DFT results

NaLaHf2O6 (Imm2) by MACE-MPA-0 (machine-learned potential) → formation energy from the elements -3.44 eV per atom
ordered InSe0.5S0.5 (Pm), two-dimensional crystal, 2 layers by PBE+D3(BJ) → electron band mass 0.18 mₑ
W2Se3S (Cm), sheet, 1 layer by r2SCAN → electron affinity χ 3.70 eV
Au3CuSn4(100) surface (C2/m), 10.8 Å film by PW91 → vacuum work function 4.19 eV
Ca2Au2Pb(100) surface (P4/mbm), 3.9 Å film by LDA → vacuum work function 3.53 eV
marcasite-type RuSb2 (Pnnm), Ag substituting for Ru, 1 in 8 by PBEsol (remark: doubtful: it includes the strain energy of another functional's geometry) → substitution energy E_sub 1.25 eV
wurtzite GaN (P63mc), Mg substituting for Ga, 1 in 18 by PBEsol → length of lattice vector a 3.188 Å, unit-cell edge length c 5.197 Å, mean distance between the dopant and its 4 nearest neighbours 2.042 Å, relative change in volume per atom 0.620 %
Cd2AsPSe6, V_Cd (q = 0) (site 2 of 2) in a sheet, 30-atom cell by PBEsol → thickness between the outermost atoms 3.612 Å, mean outward relaxation of the nearest neighbours around the defect -0.021 Å, largest displacement magnitude among host-lattice atoms 0.339 Å
MnP (Pnma) by PBEsol → formation energy from the elements -0.72 eV per atom; vs measured: formation enthalpy -23 kcal/mol, or -0.499 eV/atom (298 K)
Sc2Ge2Te5 (P-3m1), Mg_Sc, 1 in 8 by rev-vdW-DF2 → length of lattice vector a 4.167 Å, unit-cell edge length c 17.07 Å, mean distance between the dopant and its 6 nearest neighbours 3.028 Å, relative change in volume per atom -0.108 %
LaRu2Si2(101) surface (I4/mmm), 11.7 Å film by PBE → D(E) averaged from about 0.2 eV below to about 0.2 eV above EF 0.650 states/eV per atom
Pb4HfSnSb2O13 (Cm) by PBEsol → electron band mass 0.31 mₑ
Cd3SSe2 (P3m1), V_Cd (q = 0) (site 3 of 6), 36-atom cell, from the pure elements by WC (remark: doubtful: it includes the strain energy of another functional's geometry) → formation energy E_f 3.93 eV
InYAl2N4 (P3m1) by PBE → volume 13.8 Å³/atom
K (Fm-3m) by LDA → volume 57.0 Å³/atom; vs measured: K (Im-3m): volume 71.77 Å³/atom (66 K, diffraction)
bcc Fe by LDA → bulk modulus B0 244 GPa; vs measured: bulk modulus 165 GPa
NiCu(11-20) surface (P-6m2), 6.2 Å film by PBEsol → magnetic moment per atom 0.21 Bohr magnetons per atom
TiO2 (anatase), F_O, 1 in 20 by GFN1-xTB (tight binding) → computed largest gap near EF 1.973 eV, computed energy gap between occupied and unoccupied states 0.000 eV; vs measured: undoped TiO2 (anatase, I41/amd): band gap 3.2 eV
La2YScO6(010) surface (Cm), 3.7 Å film by LDA → electron affinity χ 1.70 eV
WMo2ReS8 (Imm2), N substituting for S (site 4 of 4), 12.5% N by optB88-vdW → D(E) averaged from about 0.4 eV below to about 0.4 eV above EF 0.105 states/eV per atom
NiO (R-3m), Cr substituting for Ni, 1 in 14 by PBEsol → length of lattice vector a 2.923 Å, unit-cell edge length c 7.145 Å, mean distance between the dopant and its 6 nearest neighbours 2.009 Å, relative change in volume per atom 0.774 %
Mg2Hg3ZnTe6 (Cm) by r2SCAN (remark: doubtful: it includes the strain energy of another functional's geometry) → formation energy from the elements -0.52 eV per atom
AlCu(001) surface (C2/m), 13.0 Å film by rVV10 → D(E) averaged from about 0.2 eV below to about 0.2 eV above EF 0.265 states/eV per atom
Cs2LiGaH6 (P-3m1) by LDA → electron band mass 0.39 mₑ
AgP2VSe6 (C2), two-dimensional crystal, 1 layer by PBE+D3(BJ) → largest local magnetic moment (spin contribution) 1.873 μB
Pt2Mo-type VNi2(001) surface, 18.8 Å film by PBE (remark: doubtful: it includes the strain energy of another functional's geometry) → γ_surf 2.66 J/m^2
CdHgBe2S4 (P3m1), (11-20) surface, 7.5 Å film by PBE0@PBE → VBM depth below vacuum 6.83 eV
ScAlO3(11-20) surface (R-3), 10.0 Å film by PBE (remark: doubtful: it includes the strain energy of another functional's geometry) → γ_surf 1.51 J/m^2
VF4 (P21/c), two-dimensional crystal, 2 layers by PBE+D3(BJ) → computed VBM–CBM gap 0.56 eV
CuInSn2O6 (R3) by PBE → formation energy from the elements -1.35 eV per atom
tetragonal AgInS2, V_S (q = 0), 32-atom cell by PBEsol → mean outward relaxation of the nearest neighbours around the defect 0.130 Å, largest displacement magnitude among host-lattice atoms 0.745 Å
TaZrSe4 (C2/c) by PBE+D3(BJ) → mean separation ⟨d⟩ between zirconium and its 6 closest neighbors 2.673 Å